## orthorhombic Ca2DyCoSb3 (Pnma)
DFT (PBE) results
E_form: -0.71 eV atom⁻¹

## Li2BiNbO6 (Amm2)
LAK results
remark: doubtful
CBM effective mass: 0.70 m0

## rock-salt BeSe
MACE-MPA-0 (machine-learned potential) results
average volume per atom: 14.4 Å^3/atom

## GeS, sheet
PET-OMat-S (machine-learned potential) results
average in-plane Young's modulus of the sheet: 22.09 N/m

## monoclinic Ba4GaTaO8 (C2/m), +2.4% uniaxial strain along [100]
MACE-MPA-0 (machine-learned potential) results
strain energy: 3.427 meV atom⁻¹
uniaxial stress (+ tensile, − compressive): 2.716 GPa

## LiCrSSe (R3m)
mBJ results
max. atomic spin moment ms: 2.844 Bohr magnetons

## orthorhombic GaAl4P5 (Imm2), -1% uniaxial strain along [010]
DFT-LDA results
directional harmonic mean hole mass ⟨1/mh*⟩⁻¹: 0.308 m0

## hexagonal WMoN2 (P-6m2), P-6m2 order with 62% unlike pairs
DFT (r2SCAN) results
theoretical E_gap: 0.00 eV

## orthorhombic HfWO5 (Pmn21), +0.5% biaxial strain in the (010) plane
PBE0@PBE results
theoretical E_gap: 2.95 eV

## orthorhombic Ag2Ta2P3Cl3 (Amm2)
MACE-MPA-0 (machine-learned potential) results
remark: without LO-TO splitting
ω_max(Γ): 344 1/cm

## monoclinic GaNbS4 (P2/m)
PBE+D3(BJ) results
E_form: -0.76 eV atom⁻¹

## bcc Fe (Im-3m)
DFT-LDA results
bulk modulus K: 255 GPa
lab value: bulk modulus = 172 GPa (bcc)

## monoclinic InAlS3 (Cm)
DFT (PBEsol) results
theoretical smallest valence-to-conduction band gap at the same k-point: 1.801 eV

## Pb3GeO4 (Cm)
HSE06@PBE results
theoretical E_gap: 2.40 eV

## orthorhombic perovskite BaTiO3, +1% biaxial strain in the (001) plane
MACE-MPA-0 (machine-learned potential) results
average volume per atom: 13.7 Å^3/atom
lab value: unstrained BaTiO3 (Amm2): volume = 12.85 Å³/atom (diffraction)

## Ge2In2O5 (P-3m1)
rVV10 results
density: 6.014 g/cm^3
mean nearest-neighbour distance: 2.274 angstrom
lattice parameter a: 3.390 angstrom
c: 12.62 angstrom
average In-site bond length (3 nearest neighbors): 2.110 angstrom